Computed values

tetragonal ditantalum boride (I4/mcm, no. 140), no spin | r²SCAN | atomic volume: 13.6 A^3/atom; vs expt.: Ta2B (I4/mcm): volume 13.56 Å³/atom (diffraction)
tetragonal Sn<sub>3</sub>Ge<sub>2</sub> (I4<sub>1</sub>/amd, no. 141) | r²SCAN | net spin moment: 0.00 μB per atom
monoclinic Co<sub>2</sub>CuSe<sub>3</sub> (P2<sub>1</sub>/m, no. 11) | r²SCAN+rVV10 | E<sub>f</sub>: -0.19 eV/atom
tetragonal SrSiAs<sub>2</sub> (I-42d, no. 122), (110) face | r²SCAN | γ<sub>surf</sub>: 0.56 J m-2
NaLiGaGe (P-3m1), (0001) surface | r²SCAN | γ<sub>surf</sub>: 0.12 J m-2
orthorhombic Al<sub>2</sub>AgFe<sub>3</sub>B<sub>3</sub> (Cmcm, no. 63) | GGA-PBEsol | bulk modulus B<sub>0</sub>: 177 GPa
hexagonal NiMnAs (P-62m, no. 189) | r²SCAN | net spin moment: 0.00 μB per atom
cubic Mo<sub>2</sub>HfO<sub>5</sub> (Pm-3n, no. 223) | r²SCAN | E<sub>f</sub>: -2.45 eV/atom
monoclinic Nb<sub>2</sub>HfC<sub>3</sub> (C2/m, no. 12), no spin | r²SCAN | bulk modulus B<sub>0</sub>: 291 GPa
cubic InAuZr (F-43m, no. 216), type: ZrBeSi | derived from the RPA on a second structure type (on r²SCAN's orbitals) | magnitude of the RPA energy difference from the ZrBeSi-type phase: 37 meV per atom
Si3O4N2H2 (Cc) | r²SCAN+rVV10 | atomic volume: 11.5 A^3/atom
CoTiW2S6 (Cmcm) | r²SCAN+rVV10 | E<sub>f</sub>: -0.89 eV/atom
LiLuHfTaO5N (P21) | r²SCAN | E<sub>f</sub>: -3.05 eV/atom
monoclinic Ta<sub>2</sub>ZrO<sub>7</sub> (Cm, no. 8) | r²SCAN+rVV10 | mass per unit volume: 6.66 g/cm³ | formation energy with respect to competing phases: 63 meV per atom | cohesive energy (E<sub>coh</sub>): 7.53 eV/atom
GeV2O4 (Fd-3m) | r²SCAN+U | net spin moment: 0.00 μB per atom
ErO(SeH) (P4/nmm) | r²SCAN+rVV10 (remark: 4f moments left out) | net spin moment: 0.00 μB per atom